Computed values

[PBEsol] LiNbO3-type MgSiO3, under an applied pressure of 6 GPa: volume = 8 Å³ per atom [lab value: MgSiO3 (Pbca) at ambient pressure: volume 10.40 Å³/atom (diffraction)]
[PBEsol] TaPt2 (Immm), at 3 GPa: volume = 15 Å³ per atom [lab value: TaPt2 (Cmcm) at ambient pressure: volume 15.90 Å³/atom (diffraction)]
[mBEEF] potassium gold telluride KAuTe (P6_3/mmc): volume = 32 Å³ per atom [lab value: volume 30.36 Å³/atom (diffraction)]
[r2SCAN] ordered In0.5Al0.5Au (P4/mmm): volume = 18 Å³ per atom
[SCAN+rVV10] FeCo2Ga (Fm-3m), -1.5% uniaxial strain along [111]: volume = 11 Å³ per atom [lab value: unstrained FeCo2Ga (Fm-3m): volume 11.80 Å³/atom (diffraction)]
[HSE06] silver rhodium sulfide AgRhS2 (R-3m): volume = 19 Å³ per atom
[PBEsol] lead cadmium zinc selenide PbCdZn6Se8 (P-42m): volume = 25 Å³ per atom
[HISS] ordered MgS0.4Se0.4Te0.2 (R3m): volume = 26 Å³ per atom